Calculated properties

Q: What does TPSS give for ZrLaBa$_{2}$O$_{6}$ (#12) (-1.6% axial strain in the [010] direction)?
A: The electronic density of states near the Fermi level (within about 0.2 eV) is 1.049 states/eV per atom.

Q: What does LDA give for D022 Al$_{3}$Nb (-0.8% biaxial strain parallel to (110))?
A: The electronic density of states near the Fermi level (within about 0.2 eV) is 0.162 states/eV per atom and the avg. Fermi velocity v$_{F}$ is 2.892 10⁵ m/s.

Task: estimate the r²SCAN result for Sr$_{2}$SiF$_{8}$ (#12) (+2% axial strain in the [001] direction) (remark: without LO-TO splitting).
Answer: highest phonon wavenumber at q = 0 (without LO–TO splitting) 804 cm⁻¹

Q: What does vdW-DF2 give for In$_{2}$TlKCl$_{4}$ (#10) (remark: doubtful)?
A: The m$_{h}$* (harmonic average over directions) is 0.500 m_e.

Q: What does PBEsol give for IrLiRb$_{2}$Br$_{6}$ (#164)?
A: The low-frequency dielectric constant is 8.

Task: estimate the r2SCAN+rVV10 result for InTlAg$_{2}$I$_{4}$ (#10).
Answer: V/N 34 A^3/atom

Task: estimate the HSE06 result for Li$_{2}$Au$_{2}$YCa (#8).
Answer: V/N 22 A^3/atom

Q: What does PET-OMat-S (machine-learned potential) give for Al$_{2}$Cu$_{3}$Ag (#156)?
A: The frequency of the lowest Γ-point optical mode (negative values denote imaginary frequencies) is 34.21 cm⁻¹.

Q: What does r²SCAN give for VPd2 (Immm) (-2.4% uniaxial strain along [001], other dimensions held)?
A: The mean nearest-neighbour distance is 2.650 Å, the shortest bond length from V to its first coordination sphere is 2.672 Å and the d$_{max}$ from V to its first coordination shell is 2.722 Å.

Q: What does HSE06 give for CdPb$_{3}$Te$_{2}$S$_{2}$ (#47) (remark: doubtful: the cell and its end members may not have kept one structure)?
A: The ΔE$_{mix}$ vs. Pmmm Pb$_{3}$CdS$_{4}$ and Pmmm Pb$_{3}$CdTe$_{4}$ is 116.0 meV per atom.

Task: estimate the SevenNet-0+D3(BJ) (machine-learned potential) result for α-N (#205) (at p = 3 GPa) (remark: without LO-TO splitting).
Answer: highest phonon wavenumber at q = 0 (without LO–TO splitting) 2460 cm⁻¹
Experiment gives N2 (Pa-3) at ambient pressure a highest zone-centre phonon of 2328 cm⁻¹ (Raman).

Task: estimate the BEEF-vdW result for Au$_{4}$Rh$_{4}$Pt (#139) (remark: doubtful).
Answer: electronic density of states near the Fermi level (within about 0.4 eV) 1.295 states/eV per atom

Task: estimate the PBEsol result for GaO (#139).
Answer: calculated band gap 1.5 eV

Q: What does PBEsol give for Sn$_{7}$Ge$_{3}$PbSi (#156)?
A: The formation enthalpy is 0.1 eV atom⁻¹.

Q: What does r²SCAN give for SnZn$_{2}$S$_{4}$ (#82)?
A: The low-frequency dielectric constant is 9.

Task: estimate the r²SCAN result for ZrSrAs$_{2}$O$_{8}$ (#12) (at p = 4 GPa).
Answer: a 8.026 Å, lattice parameter b 5.574 Å, c-axis lattice parameter 7.457 Å, mass density 4.557 g/cm^3, mean nearest-neighbour distance 1.776 Å and shortest bond length from Zr to its first coordination sphere 2.034 Å